Simulation summary

| compound | space group | case | functional | remark | result | expt. |
|---|---|---|---|---|---|---|
| Hg3MnS4 | R3m | - | HSE06 hybrid DFT | - | theoretical VBM–CBM gap 0.93 eV | - |
| YInTe2 | R-3m | - | r2SCAN+rVV10 | - | average volume per atom 33.2 Å^3/atom | - |
| Li6PdZn2(11-20) | R-3m | - | r2SCAN meta-GGA | - | WF 2.74 eV | - |
| Cs2HgSnSe4 | I-42m | (100) surface | r2SCAN meta-GGA | - | surface formation energy 0.20 J m-2 | - |
| ZrTe | P-6m2 | - | r2SCAN meta-GGA | - | bulk modulus B_0 100 GPa | - |
| Ta4BeB3(104) | Amm2 | - | r2SCAN meta-GGA | - | surface formation energy 3.64 J m-2 | - |
| Dy5Pb3N(0001) | P6_3/mcm | - | r2SCAN+rVV10 | - | surface formation energy 1.23 J m-2 | - |
| Ta3Co3C | Fd-3m | - | r2SCAN meta-GGA | - | heat of formation -0.30 eV atom⁻¹ | - |
| Ni2Mo3O8 | P63mc | (0001) surface | r2SCAN+U | may be polar | surface formation energy 1.11 J m-2 | - |
| Co2GeP | P21/c | - | r2SCAN meta-GGA | - | theoretical VBM–CBM gap 0.00 eV | - |
| CoAs2O6 | P-31m | - | r2SCAN+U+rVV10 | - | bulk modulus B_0 176 GPa | - |
| ordered Hf0.75Ti0.25C | Pm-3m | - | r2SCAN meta-GGA | - | magnetization M 0.00 μ_B/atom | - |
| rock-salt ScAs | Fm-3m | - | r2SCAN+rVV10 | - | average volume per atom 20.3 Å^3/atom | volume = 20.39 Å³/atom (diffraction) |
| BaRh2 | Fd-3m | - | r2SCAN meta-GGA | - | density 9.39 g/cm3; atomization energy per atom 4.46 eV atom⁻¹; total density of states (TDOS) at E_F 0.805 per eV per atom | - |
| ordered ZnGeAs1.5P0.5 | C2 | - | r2SCAN meta-GGA | - | density 5.06 g/cm3; signed distance to the hull of all other phases (positive above) 3 meV atom⁻¹; atomization energy per atom 3.08 eV atom⁻¹ | - |
| KRuO4 | I4_1/a | - | HSE06 hybrid DFT | - | theoretical VBM–CBM gap 1.62 eV | - |
| Sr3OTe2 | C2/c | - | r2SCAN meta-GGA | - | average volume per atom 32.1 Å^3/atom | - |
| half-Heusler ZrNiSn | F-43m | - | r2SCAN meta-GGA | - | magnetization M 0.00 μ_B/atom | - |
| Sc3SnB | Pm-3m | - | r2SCAN+rVV10 | - | heat of formation -0.70 eV atom⁻¹ | - |
| ScTi2N3 | P-3m1 | - | anisotropic Eliashberg theory in PBEsol | - | superconducting transition temperature from anisotropic Eliashberg theory 3.5 K | - |
| NiPt8(301) | I4/mmm | - | r2SCAN meta-GGA | - | WF 5.54 eV | - |
| Ti3Sn7O20 | Cmmm | - | r2SCAN meta-GGA | - | bulk modulus B_0 216 GPa | - |
| Nb2VC2 | C2/m | - | r2SCAN meta-GGA | - | bulk modulus B_0 235 GPa | - |
| Hf15SiO32 | P1 | gap: HSE06, wavelength: 589, thickness: 500 | r2SCAN with independent particles and HSE06's gap, at 589 nm | - | refractive index at 589 nm (for photon energies below the direct gap) 2.08; Δn at 589 nm (for hν < direct E_g) 0.065 | - |